DFT results

Formula	Space group	Case	Method	Remark	Result	expt.
ordered Sn0.5Si0.5C	R3m	-	PBEsol	-	lattice constant a 3.322 Å; c 16.38 Å; ρ_calc 5.434 g/cm³; average nearest-neighbor distance ⟨d_NN⟩ 1.950 Å; shortest center-to-vertex distance in the C coordination polyhedron 1.850 Å; largest C–ligand distance in the first coordination shell 2.196 Å	-
ordered Sn0.25Si0.75	P-4m2	-	PET-MAD-S 1.6 (machine-learned potential)	-	Voigt–Reuss–Hill shear modulus 41.56 GPa; VRH-averaged elastic modulus E 104.7 GPa; elastic stiffness c11 133.1 GPa; elastic stiffness c12 32.08 GPa; elastic stiffness c13 51.55 GPa; elastic stiffness c33 114.2 GPa	-
ordered W0.5Mo0.5O3	-	atomically thin sheet, -1.5% in-plane biaxial strain	HSE03	doubtful	E_vac − E_VBM 9.12 eV	-
scandium aluminum indium oxide ScAlIn2O6	R3	[0001] axis strained uniaxially by -3%	PBE	-	volume 11.5 Å³/atom	-
hexagonal close-packed Zr	-	at 8 GPa	r²SCAN	-	volume 21.8 Å³/atom	Zr (P63/mmc) at ambient pressure: volume 23.28 Å³/atom (diffraction)
ordered PbZr0.5Ti0.5O3	Amm2	-	r²SCAN	doubtful: it includes the strain energy of another functional's geometry	formation energy -2.66 eV per atom	-
AsPO5	Cc	-	r2SCAN+D3(BJ)-ATM	doubtful	m_h* (harmonic average over directions) 4.947 m_0	-
lead tin selenide Pb5SnSe6	P2/m	(010) biaxial strain, ε_∥ = +1.6%, ε_⊥ = 0	PET-OMat-S (machine-learned potential)	-	E_strain 4.650 meV per atom; mean biaxial stress (tension positive) 1.527 GPa	-
Mg2Co3O5	I-4m2	-	rigid-ion Morse (force field)	without LO-TO splitting	highest phonon wavenumber at q = 0 (without LO–TO splitting) 661 cm^-1	-
theta-Al2O3	C2/m	sheared by +2.25% between the [001] and [010] axes	PBE	-	E_strain 0.989 meV per atom; τ 1.450 GPa	-
Sb2Se	I41/amd	-	PET-OMAD-S (machine-learned potential)	-	elastic stiffness c44 28.75 GPa; ν_H 0.313; longitudinal sound speed in the polycrystalline material 3.664 km s⁻¹; S-wave velocity of the polycrystalline material 1.912 km s⁻¹; elastic Debye temperature θ_D 210.1 K	-
Eu-Mn-Sn compound EuMn6Sn6	P6/mmm	-	PBE+U	-	lattice constant a 5.503 Å; c 9.049 Å	-
strontium hafnium oxide SrHfO3	Cmcm	-	MACE-MPA-0 (machine-learned potential)	-	formation energy -3.55 eV per atom	SrHfO3 (monoclinic): formation enthalpy -1827 kJ/mol
ordered RbO3I0.5Br0.5	R3m	biaxial ε_∥ = +1.5%, (10-10) plane	HSE06@PBE	-	calculated min. direct gap 4.689 eV	-
ordered MoS0.5Se1.5	P3m1	-	PBE+D3(BJ)	-	formation energy -0.75 eV per atom	-
HfO2	P42/nmc	+2% biaxial strain in the (001) plane	PET-OMat-S (machine-learned potential)	without LO-TO splitting	highest phonon wavenumber at q = 0 (without LO–TO splitting) 623 cm^-1	unstrained HfO2 (monoclinic, P21/c): highest zone-centre phonon 774 cm⁻¹ (highest Raman-active mode, Raman spectroscopy)
W2SeTe3	P-6m2	P3m1 order with 0% unlike pairs	MACE-MPA-0 (machine-learned potential)	doubtful: it includes the strain energy of another functional's geometry	relative energy taking the P3m1 atomic ordering with 7% unlike-species pairs as zero 4.808 meV per atom	-
hexagonal BN	-	biaxial ε_∥ = -2%, (0001) plane	LDA	-	calculated band gap 3.50 eV	unstrained BN (hexagonal, P63/mmc): band gap 6.4 eV (approximate)
rock-salt SnSe	-	biaxial ε_∥ = -1.2%, (110) plane	PBEsol	-	calculated band gap 0.00 eV	unstrained SnSe (Pnma): band gap 0.85 eV (300 K, infrared absorption edge)
YInGa2O6	P-3m1	-	HSE06	-	calculated min. direct gap 3.844 eV	-
Mo-Co-Al compound MoCo2Al	P4/mmm	at the lattice parameters of TiCo2Al	PBEsol	-	elastic stiffness c44 113.0 GPa; maximum atom-resolved spin moment 1.115 μ_B	-
LiHF2	R-3m	-	PBEsol+D3(BJ)	-	volume 8.4 Å³/atom	-
rock-salt ScS	Fm-3m	-	LDA+SOC	-	density of states N(E) averaged over approximately E_F ± 0.2 eV 0.488 states/eV per atom; mean Fermi speed 7.663 10⁵ m/s	-
CuSnO2	P4mm	-	r2SCAN+rVV10	-	volume 15.9 Å³/atom	-
rock-salt LiCl	-	-	PET-OMAD-S (machine-learned potential)	without LO-TO splitting	highest phonon wavenumber at q = 0 (without LO–TO splitting) 198 cm^-1	LiCl (Fm-3m): highest zone-centre phonon 201 cm⁻¹ (film, far-infrared transmission)
lead strontium titanium oxide PbSrTi2O6	I-42m	at the lattice parameters of PbSrSn2O6	r²SCAN	doubtful	conduction-band effective mass 0.73 m_0	-
As3InS3Se3	R3m	-	PBE+D3(BJ)	doubtful: the gap is so narrow that the bands may be inverted	m_h* (harmonic average over directions) 1.285 m_0	-
Tm-La compound TmLa	P-6m2	-	MACE-MPA-0 (machine-learned potential)	-	volume 33.8 Å³/atom	-
CSiO4	F-43m	-	MACE-MPA-0+D3(BJ) (machine-learned potential)	-	compression modulus 186 GPa	-
tin silicide SnSi5	P3m1	biaxial ε_∥ = -1.2%, (0001) plane	PET-OMAD-S (machine-learned potential)	-	lowest zone-centre optic mode frequency (negative when imaginary) 52.54 cm^-1	-
zinc chloride ZnCl2	-	atomically thin sheet	PBE+D3(BJ)	-	conduction band minimum below the vacuum level 3.28 eV	-
ordered Ag3P0.5As0.5	P4/mmm	-	PBE	-	density of states N(E) averaged over approximately E_F ± 0.2 eV 0.343 states/eV per atom	-